Simulation summary

Compound  Symmetry  System  measured  Method  Remark  Result
cubic Ta4Pt4In3Ga  P-43m, #215  (111) surface  -  r²SCAN+rVV10  may be polar  surface energy γ 2.17 J/m²
cubic NiBe3  Fm-3m, #225  -  -  hybrid DFT (HSE06)  -  calculated bandgap energy 0.00 eV
YMgSiO4F  C2/c  (100) surface  -  r²SCAN+rVV10  -  ionization potential 6.93 eV
trigonal Li13MgScZr6N14  P3, #143  -  -  hybrid DFT (HSE06)  -  calculated band gap with SOC 2.87 eV
orthorhombic Mn4AlB4  Immm, #71  (010) surface  -  DFT (r2SCAN)  -  workfunction 4.10 eV
Zn3Ga4Ge6N14  P3  -  -  HSEsol  -  calculated lowest direct bandgap 3.53 eV; crystallographic density D_x 5.97 g/cm^3; formation energy ΔE_cp relative to the most competing phases 33 meV per atom
InGeSe  R-3m  -  -  the study of doping limits (r²SCAN+rVV10, against HSE06's band edges)  -  p-type pinning level E_pin − E_VBM -0.57 eV; n-type Fermi-level limit below E_C -0.64 eV
rhombohedral SbB3O6  R3, #146  -  -  hybrid DFT (HSE06)  -  magnetic moment 0.00 μB per atom
HgAl4O7  C2/c  -  -  DFT (r2SCAN)  -  enthalpy of formation -2.76 eV per atom
monoclinic KNaMgSnSe4  C2/c, #15  -  -  r²SCAN+rVV10  -  magnetic moment 0.00 μB per atom
Ti10Ge5N18  Cm  -  -  DFT (r2SCAN)  -  average volume per atom 10.6 Å³/atom
triclinic Ba2P2S6 (barium hexathiodiphosphate(IV))  P-1, #2  (010) surface  -  r²SCAN+rVV10  -  ionization potential 5.69 eV
tetragonal Cu3AsO4  I-42m, #121  -  -  HSE06+D3  -  magnetic moment 0.00 μB per atom
tetragonal Li2MgNi  P4mm, #99  -  -  DFT (r2SCAN)  -  magnetic moment 0.00 μB per atom
rhombohedral Cs3Sc4Se8  R-3m, #166  -  -  r²SCAN+rVV10  -  shear modulus 20 GPa; elastic modulus 52 GPa
orthorhombic MoGe2 (molybdenum digermanide)  Fddd, #70  -  -  DFT (r2SCAN)  -  bulk modulus B_0 144 GPa
Ba4P2S  I-42d  -  -  r²SCAN+rVV10  -  magnetic moment 0.00 μB per atom
orthorhombic Cs2Li2CuGaSe4  C222, #21  (010) surface  -  DFT (r2SCAN)  -  ionization potential 1.91 eV
tetragonal V2O5 (divanadium pentoxide)  P4_2/mbc, #135  -  V2O5 (Pmmn): smallest direct gap 2.3 eV (powder, diffuse reflectance)  DFT (r2SCAN)  -  calculated lowest direct bandgap 1.66 eV
triclinic Ni2Al2O2(AsO3)(AsO4)  P-1, #2  -  -  r²SCAN+U  -  bulk modulus B_0 111 GPa
orthorhombic La2Ni3Ge5  Ibam, #72  (121) surface, no spin  -  DFT (r2SCAN)  -  workfunction 2.93 eV
orthorhombic PbSn3O8  Cmmm, #65  -  -  DFT (r2SCAN)  -  calculated bandgap energy 0.78 eV
tetragonal NaMgP  P4/nmm, #129  -  -  hybrid DFT (HSE06)  -  magnetic moment 0.00 μB per atom
orthorhombic Sc2SiS  Cmcm, #63  -  -  DFT (r2SCAN)  -  shear modulus 71 GPa; elastic modulus 173 GPa
monoclinic DyTaO4 (dysprosium orthotantalate)  P2/c, #13  (11-1) surface  -  DFT (r2SCAN)  -  surface energy γ 0.99 J/m²
monoclinic BaMn6O12  C2/m, #12  -  -  r²SCAN+U  -  enthalpy of formation -2.12 eV per atom
hexagonal AlNbO3  P-62m, #189  hydrogen interstitial defect (H_{i})  -  r²SCAN, against HSE06's band edges  -  defect formation energy of interstitial hydrogen in the +1 charge state for E_F at the top of the valence band 0.99 eV
tetragonal MgNi4P2  P4_2/mnm, #136  -  -  DFT (r2SCAN)  -  magnetic moment 0.00 μB per atom
tetragonal CuAl2VN4  I-42m, #121  -  -  DFT (r2SCAN)  -  electronic part of the relative permittivity at the r²SCAN level 8.99
trigonal ThHf2S6  P-31m, #162  -  -  r²SCAN+D4  -  magnetic moment 0.00 μB per atom
rhombohedral Rb4Zr5O12  R-3, #148  -  -  r²SCAN+rVV10  -  enthalpy of formation -3.16 eV per atom
ZnBe3Te4  P63mc  -  -  r²SCAN+rVV10  -  calculated bandgap energy 2.05 eV